{"compound": "Ga4NAs2P", "space_group": "I-42m", "method": "PET-OMat-S (machine-learned potential)", "formation enthalpy [eV per atom]": -0.27}
{"compound": "BaCd4La", "space_group": "F-43m", "system": "cell parameters taken from BaMg4La", "method": "DFT (PBEsol)", "density of electronic states g(E) within roughly 0.2 eV on either side of the Fermi level [states/eV per atom]": 0.794, "direction-averaged ωp [eV]": 3.706, "orientation-averaged ρλ product [10⁻¹⁶ Ω m²]": 17.51}
{"compound": "CsGaF4", "space_group": "P4/mmm", "method": "r2SCAN+D4", "maximum zone-centre phonon frequency ω_max of the modelled cell [cm^-1]": 620.5}
{"compound": "BaZnIn", "space_group": "C2/m", "method": "DFT (PBEsol)", "longitudinal wave speed cL in a polycrystal [km s⁻¹]": 2.864, "transverse elastic wave velocity in the polycrystal [km s⁻¹]": 1.569, "θD^el [K]": 172.2}
{"compound": "YPd3P", "space_group": "I4mm", "method": "DFT (PBEsol)", "density of electronic states g(E) within roughly 0.2 eV on either side of the Fermi level [states/eV per atom]": 0.574, "Hill shear modulus [GPa]": 48.69, "E_VRH [GPa]": 132.0, "single-crystal elastic constant C11 [GPa]": 185.4, "single-crystal elastic constant C12 [GPa]": 134.6, "single-crystal elastic constant C13 [GPa]": 124.6}
{"compound": "Ba2SrTiSn2O9", "space_group": "P-3m1", "method": "LDA+U", "V/N [Å³/atom]": 13.2}
{"compound": "C54 TiSi2", "system": "+1.2% axial strain in the [100] direction", "method": "DFT (r2SCAN)", "lattice parameter a [Å]": 4.834, "unit-cell parameter b [Å]": 8.222, "length of lattice vector c [Å]": 8.506, "ρ [g/cm3]": 4.088, "average distance from each atom to its closest neighbor [Å]": 2.532, "smallest first-neighbour distance of silicon [Å]": 2.523, "observed": "TiSi2 (Fddd): a = 4.8, b = 8.268, c = 8.552 Å (diffraction, on the paper's own axes); unstrained TiSi2 (Fddd): density 4 g/cm³ (300 K)"}
{"compound": "FrPb2F5", "space_group": "I4/mmm", "method": "r2SCAN+SOC", "average electron effective mass [m₀]": 0.76}